Simulation summary

CoPtCu10 (C2/m, #12), at a pressure of 6 GPa
functional: PBEsol
average volume per atom: 11.3 Å³ per atom

ScAlN2 (R3m, #160), at a pressure of 12 GPa
functional: r²SCAN
unit cell dimension a: 3.186 Å
c-axis length: 15.97 Å
mass per unit volume: 3.547 g cm⁻³
mean nearest-neighbour (NN) spacing: 1.909 Å
shortest bond length from Sc to its first coordination sphere: 2.006 Å
maximum distance from Sc to its first-shell neighbors: 2.098 Å

Si4S7O (P1)
functional: HISS
calculated lowest direct bandgap: 4.647 eV

RuIr2Ag (P3m1, #156)
functional: PBEsol
elastic tensor component C13: 167.5 GPa
elastic tensor component C33: 404.3 GPa
elastic tensor component C44: 57.76 GPa
Voigt-Reuss-Hill Poisson ratio ν_VRH: 0.336
speed of sound (longitudinal, polycrystalline): 4.855 km/s
polycrystalline transverse sound velocity: 2.411 km/s

ICl (iodine monochloride) (P21/c, #14)
functional: LDA
average volume per atom: 29.4 Å³ per atom
observed: volume = 35.72 Å³/atom (diffraction)

V3In (Pm-3n, #223)
functional: vdW-DF-C09
calculated band gap: 0.00 eV
observed: band gap = 0 eV (A15, a metal, no gap)

MgZn2F6 (P-31m)
functional: SevenNet-l3i5+D3(BJ) (machine-learned potential)
remark: without LO-TO splitting
top zone-centre optical mode: 458 cm-1

Sc5Ga3N8 (P4mm, #99)
functional: PBEsol
lowest Γ-point phonon frequency excluding acoustic modes (imaginary reported as negative): 23.13 cm-1

ScIrCo4 (F-43m)
functional: r²SCAN+rVV10
total magnetic moment per atom: 1.23 μB per atom

Sr4La2AlInO2 (I4/mmm, #139)
functional: LDA (VWN)
DOS within ~0.2 eV of EF: 0.448 states/eV per atom

Y3Bi5O4 (C2, #5)
functional: TM
DOS within ~0.4 eV of EF: 0.345 states/eV per atom

CaCd5P4 (P-3m1)
functional: PET-OMat-S (machine-learned potential)
formation energy: -0.27 eV/atom